{"formula": "Ir4Rh", "sg": "I4/m", "xc": "GGA-PBEsol", "density of states within about 0.4 eV of the Fermi energy [states/eV per atom]": 1.015}
{"formula": "Ti2ZnN", "sg": "Cmcm", "xc": "r2SCAN meta-GGA", "average volume per atom [Å^3/atom]": 12.6}
{"formula": "TaNbMo6", "sg": "P4/mmm", "case": "2 + 2 superlattice", "xc": "GGA-PBEsol", "average volume per atom [Å^3/atom]": 15.8}
{"formula": "Cs2PdSb2", "sg": "Cmcm", "xc": "HSE06 hybrid DFT", "computed energy band gap [eV]": 1.34}
{"formula": "Cr4CoRh", "sg": "F-43m", "case": "1 + 1 superlattice", "xc": "HSE06 hybrid DFT", "density of states within about 0.4 eV of the Fermi energy [states/eV per atom]": 0.461}
{"formula": "AlGaSe3", "sg": "Pmm2", "case": "1 + 1 superlattice", "xc": "r2SCAN meta-GGA", "formation energy per atom [eV atom⁻¹]": -0.85}
{"formula": "LaYOs4", "sg": "Pmma", "case": "2 + 2 superlattice", "xc": "PET-MAD-S 1.6 (machine-learned potential)", "VRH shear modulus G [GPa]": 43.07, "E_Hill [GPa]": 118.3, "isotropic Poisson ratio (VRH)": 0.374, "longitudinal sound velocity v_l (polycrystalline) [km s⁻¹]": 3.813, "transverse wave speed c_T in a polycrystalline solid [km s⁻¹]": 1.712, "θ_D^el [K]": 216.9}
{"formula": "NbVCrAl", "sg": "Ama2", "xc": "v2-sregTM", "remark": "doubtful: the average over energy may be far from the value at the Fermi level itself, and can even change the other way", "density of states within about 0.4 eV of the Fermi energy [states/eV per atom]": 1.135}
{"formula": "IrIn4", "sg": "Fmmm", "xc": "HSE06 hybrid DFT", "density of states within about 0.4 eV of the Fermi energy [states/eV per atom]": 0.491}
{"formula": "HZO", "sg": "P21", "case": "2 + 2 superlattice", "xc": "HSE06 hybrid DFT", "computed energy band gap [eV]": 5.27}
{"formula": "GdLuO3", "sg": "P3m1", "case": "1 + 1 superlattice", "xc": "r2SCAN meta-GGA", "net spin moment [μ_B/atom]": 1.40}
{"formula": "MgAsP", "sg": "C222", "case": "2 + 2 superlattice", "xc": "r2SCAN meta-GGA", "formation energy per atom [eV atom⁻¹]": -0.44}
{"formula": "Hf4Os2Al3In3", "sg": "P-6m2", "case": "1 + 1 superlattice", "xc": "MS0", "average volume per atom [Å^3/atom]": 18.1}
{"formula": "tin antimonide", "sg": "Pmna", "case": "2 + 2 superlattice", "xc": "rSCAN", "density of states within about 0.4 eV of the Fermi energy [states/eV per atom]": 0.453}
{"formula": "TiPdNiAl", "sg": "F-43m", "xc": "DFT-LDA", "density of states within about 0.4 eV of the Fermi energy [states/eV per atom]": 0.759}
{"formula": "Ca2ZnCdP2", "sg": "Cm", "case": "1 + 1 superlattice", "xc": "PET-OMat-S (machine-learned potential)", "VRH shear modulus G [GPa]": 27.81, "E_Hill [GPa]": 70.83, "frequency of the highest optical mode at Γ in the computed cell [cm^-1]": 264.0, "isotropic Poisson ratio (VRH)": 0.274, "longitudinal sound velocity v_l (polycrystalline) [km s⁻¹]": 4.825, "transverse wave speed c_T in a polycrystalline solid [km s⁻¹]": 2.693}
{"formula": "TaNbS", "sg": "P4mm", "case": "1 + 1 superlattice", "xc": "r2SCAN+D3(BJ)", "density ρ [g/cc]": 10.06, "average nearest-neighbor distance [Å]": 2.571, "a [Å]": 3.316, "lattice parameter c [Å]": 9.179, "average distance from Ta to its 4 nearest neighbors [Å]": 2.654, "average distance from Nb to its 4 nearest neighbors [Å]": 2.644}
{"formula": "Mn2CoNiSi2", "sg": "Pmc21", "case": "1 + 1 superlattice", "xc": "HSE06 hybrid DFT", "remark": "doubtful: it includes the strain energy of another functional's geometry", "formation energy per atom [eV atom⁻¹]": -0.32}
{"formula": "Mn2Co2SiGe", "sg": "P-6m2", "case": "1 + 1 superlattice", "xc": "GGA-PBEsol", "density ρ [g/cc]": 8.045, "average nearest-neighbor distance [Å]": 2.341, "a [Å]": 3.971, "lattice parameter c [Å]": 4.966, "average distance from Ge to its 11 nearest neighbors [Å]": 2.505, "average distance from Si to its 11 nearest neighbors [Å]": 2.493}
{"formula": "MoRuSi", "sg": "Pnma", "xc": "WC", "density of states within about 0.4 eV of the Fermi energy [states/eV per atom]": 0.826}
{"formula": "BaMg2AuZn", "sg": "I4mm", "xc": "HSEsol+SOC", "computed energy band gap [eV]": 0.00}
{"formula": "Zr2CN", "sg": "P4/mmm", "case": "1 + 1 superlattice", "xc": "HSE06 hybrid DFT", "average volume per atom [Å^3/atom]": 12.4}
{"formula": "SrCaAu2Zn2", "sg": "Pmc21", "case": "1 + 1 superlattice", "xc": "r2SCAN meta-GGA", "density of states within about 0.4 eV of the Fermi energy [states/eV per atom]": 0.532}
{"formula": "Y2CdAg", "sg": "Fm-3m", "xc": "GGA-PBEsol", "density of states within about 0.4 eV of the Fermi energy [states/eV per atom]": 0.991}
{"formula": "Ga2Al2P3Sb", "sg": "P3m1", "xc": "HSEsol", "computed energy band gap [eV]": 0.46}
{"formula": "B1 zirconium carbide", "xc": "HSE06 hybrid DFT", "average volume per atom [Å^3/atom]": 12.9, "experiment": "volume = 12.98 Å³/atom (298 K, diffraction)"}
{"formula": "HgAsP", "sg": "R3m", "xc": "MACE-MPA-0 (machine-learned potential)", "C44 [GPa]": 3.67, "isotropic Poisson ratio (VRH)": 0.295}
{"formula": "Cr2TiTe2Se2", "sg": "P21/m", "case": "2 + 2 superlattice", "xc": "vdW-DF2", "remark": "doubtful: it includes the strain energy of another functional's geometry", "formation energy per atom [eV atom⁻¹]": -0.43}
{"formula": "CuIrAl10", "sg": "Pmmm", "case": "2 + 2 superlattice", "xc": "PET-MAD-S 1.6 (machine-learned potential)", "average volume per atom [Å^3/atom]": 15.2}
{"formula": "Ti2Cu5Ni5", "sg": "Pmma", "case": "2 + 2 superlattice", "xc": "r2SCAN+rVV10", "average volume per atom [Å^3/atom]": 11.5}
{"formula": "orthorhombic gallium(III) selenide", "xc": "GGA-PBEsol", "average volume per atom [Å^3/atom]": 24.4, "experiment": "Ga2Se3 (Cc): volume = 24.56 Å³/atom (diffraction)"}
{"formula": "MoWFe2Pt4", "sg": "P4/mmm", "case": "1 + 1 superlattice", "xc": "GGA-PBEsol", "formation energy per atom [eV atom⁻¹]": -0.25}